First-principles data

Compound	Symmetry	Case	Method	Remark	Result	measured
D0a AlCu₃	-	Ag-on-Cu substitution (site 2 of 2), 1 of 24 replaced	DFT-PBEsol	-	energy of substitution 0.48 eV	-
Cr	Im-3m	Mn substituting for Cr, 1 in 32	DFT (r2SCAN)	doubtful	spin polarisation near the Fermi level 20.43 %; total spin magnetic moment of the cell 0.609 μ_B; largest local spin magnetic moment μ_spin 3.336 μ_B	-
rhombohedral strontium bismuth aluminum oxide (SrBi₂Al₂O₇)	R32, no. 155	Si-on-Al substitution, 1 of 8 replaced	hybrid DFT (HSE06)	doubtful	total spin magnetic moment of the cell 1 μ_B	-
monoclinic strontium vanadium molybdenum oxide (SrV₂MoO₈)	C2/m, no. 12	-	DFT (r2SCAN)	-	magnetization M 0.17 μB/atom	-
Mg5Cd3S8	P-4	Cu substituting for Cd (site 1 of 2), 1 in 6	DFT-PBEsol	-	energy of substitution 1.72 eV	-
tetragonal Sc-Hf-Ir compound ScHf₂Ir₉	P4/mmm, no. 123	neutral Hf monovacancy, vs. pure elements, 24 atoms/cell	DFT-PBEsol	-	formation energy 6.18 eV	-
rhombohedral hafnium tantalum vanadium carbide (HfTaVC₂)	R3m, no. 160	-	hybrid DFT (HSE06)	doubtful: it includes the strain energy of another functional's geometry	formation energy -0.67 eV atom⁻¹	-
orthorhombic C₂NbSi	Pmn2₁, no. 31	-	rev-vdW-DF2	-	computed band gap 0.00 eV	-
NbWTe4	P-3m1	-	r2SCAN-L	-	N(E) within ~0.4 eV of EF 0.466 states/eV per atom	-
palmierite-type strontium orthovanadate	-	Ti-on-Sr substitution (10-fold site), 1 of 6 replaced	hybrid DFT (HSE06)	-	computed max. energy gap near EF 2.465 eV; computed HOMO-LUMO energy gap ΔEHL 2.107 eV; total spin magnetic moment of the cell 2 μ_B; largest local spin magnetic moment μ_spin 1.528 μ_B	undoped Sr3V2O8 (R-3m): band gap = 3.45 eV (powder, 295 K, UV-visible diffuse reflectance)
tetragonal lanthanum yttrium tin oxide (La₂Y₄Sn₃O₂)	I4/mmm, no. 139	neutral Y-on-Sn antisite (8-fold site), 33 atoms per supercell	DFT-PBEsol	doubtful: the average over energy may be far from the value at the Fermi level itself, and can even change the other way	N(E) within ~0.4 eV of EF 0.760 states/eV per atom	-
monoclinic zirconium titanium carbide (Zr₂TiC₂)	C2/m, no. 12	-	DFT-PBEsol	-	average volume per atom 14.2 Å³/atom	-